DFT results

corundum-type vanadium trioxide (No. 167), +3% uniaxial strain along [0001] by DFT (PBE) -> mean transverse strain 1.059 %
ordered Cd0.125Zn0.875Te (No. 160) by PBE+D4 -> hole mass (harmonic mean over directions) 0.283 m_e
cesium manganese triiodide (No. 194) by TPSS -> computed band gap 2.47 eV
chromium aluminum oxide Cr2AlO4 (No. 141) by DFT (PBE) -> volume 10.2 Å³ per atom
ordered Ta0.25Nb0.75Se2 (No. 10) by PW91 -> density of states within about 0.4 eV of the Fermi level 0.650 states/eV per atom
Ba2Al4AsP3 (No. 4), -1% uniaxial strain along [100] by PBE+D4 -> mean electron effective mass 0.49 electron masses
ferroelectric orthorhombic hafnium dioxide, +3% biaxial strain in the (001) plane by DFT (PBEsol) -> computed smallest direct gap 4.495 eV [expt.: unstrained HfO2 (monoclinic, P21/c): smallest direct gap = 5.61 eV (powder, 300 K, diffuse reflectance)]
strontium hafnium zirconium oxide Sr2HfZrO6 (No. 127), +2.4% biaxial strain in the (001) plane by DFT (PBEsol) -> computed band gap 3.67 eV
sodium lithium selenide NaLiSe (No. 216), -1.5% biaxial strain in the (001) plane by GLLB-SC -> hole mass (harmonic mean over directions) 0.893 m_e
wurtzite AlN (P63mc), -1% uniaxial strain along [0001] by MEAM (force field) -> volume 10.4 Å³ per atom [expt.: unstrained AlN (P63mc): volume = 10.43 Å³/atom (diffraction)]
orthorhombic dicalcium silicide (No. 62), +1.8% shear strain between [100] and [010] by PET-OMAD-S (machine-learned potential) -> lowest optical phonon at the zone centre (negative if imaginary) 95.49 cm⁻¹
strontium hafnium tin oxide Sr2HfSnO6 (No. 87) by PET-OMat-S (machine-learned potential) -> volume 13.8 Å³ per atom
ordered GeS0.6Se1.4 (No. 156) by rev-vdW-DF2 -> formation energy -0.16 eV per atom
ordered ZrS1.5Se0.5, freestanding sheet, on the lattice of Sn2S3Se by HSE06@PBE -> ionization potential 6.57 eV
In6Se5S, freestanding sheet, -2% uniaxial strain along a shortest lattice vector by DFT (PBEsol) (remark: doubtful) -> ionization potential 6.12 eV
diarsenic trisulfide, freestanding sheet by DFT (r2SCAN) -> electron affinity 3.64 eV
BaCaHfZrO6 (No. 47) by optB88-vdW -> volume 14.4 Å³ per atom
InScO3 (C2/m) by AM05 -> computed band gap 2.90 eV
tin zinc oxide SnZnO2 (No. 99), at 2 GPa by PBE+D3(BJ) -> change in volume -7.163 %
SnCdHgSe3 (P3m1) by PET-OMat-S (machine-learned potential) (remark: without LO-TO splitting) -> highest zone-center phonon frequency 164 cm⁻¹
potassium tantalum niobium oxide K3TaNb2O9 (No. 38), +4.5% biaxial strain in the (100) plane by DFT (r2SCAN) -> hole mass (harmonic mean over directions) 1.723 m_e, energy relative to the unstrained cell 24.93 meV/atom, mean in-plane stress, positive in tension 5.659 GPa
BaHg2As2 (I4/mmm) by DFT (PBE) -> computed band gap 0.00 eV
intermetallic Fe2RhCo (No. 63), +3% biaxial strain in the (001) plane, other dimensions held by DFT (PBE) -> mean distance to the nearest neighbour 2.532 Å, shortest distance from Rh to its first shell of neighbours 2.593 Å, longest distance from Rh to its first shell of neighbours 3.020 Å
gold dioxide (No. 69), +3% biaxial strain in the (001) plane by r²SCAN+rVV10 -> longest distance from O to its first shell of neighbours 1.975 Å, strain normal to the (001) plane -3.166 %